DFT-LDA run on IrBr3 (C2/m), sheet, 1 layer finished: ionization energy = 5.89 eV
DFT (PBEsol) run on vacancy-ordered double perovskite Cs2TeI6 (111) surface, slab thickness = 20.1 Å finished: ionization energy = 5.65 eV
DFT (PBEsol) run on trigonal Zn2STe (11-20) surface (P3m1, no. 156), slab thickness = 8.1 Å finished: ionization energy = 5.50 eV
r2SCAN+D3(BJ) run on anatase IrO2 (110) surface (I41/amd, no. 141), slab thickness = 5.5 Å finished: ionization energy = 5.79 eV
HSE06@PBE run on trigonal BaCa2Sb2 (11-20) surface (P-3m1, no. 164), slab thickness = 7.6 Å finished: ionization energy = 4.08 eV
DFT (PBE) run on WZ AlAs (10-10) surface, slab thickness = 3.5 Å finished: ionization energy = 5.62 eV; vs measured: AlAs (F-43m): ionisation energy 6 eV
HSE06@PBE run on wurtzite SnC (11-20) surface, 10.7-Å-thick slab passivated with hydrogen finished: ionization energy = 5.00 eV
HSE06@PBE run on Ge2SSe (P21/m), sheet, 1 layer finished: ionization energy = 4.82 eV; vs measured: Ge2SSe (alloy, Pnma): ionisation energy 5.6 eV (XPS)
HSE06@PBE run on CaH4CdO4, neutral H vacancy (site 2 of 2) in a sheet, 20-atom cell (remark: doubtful) finished: ionization energy = 5.68 eV
HSE06@PBE run on rhombohedral Cd2SeTe (11-20) surface (R3m, no. 160), slab thickness = 8.9 Å finished: ionization energy = 5.93 eV
HSE03 run on Al6P3As2Sb (C2), (100) surface, 6.0 Å film finished: ionization energy = 5.53 eV
DFT-LDA run on CdTiCl6, 2D form finished: ionization energy = 7.95 eV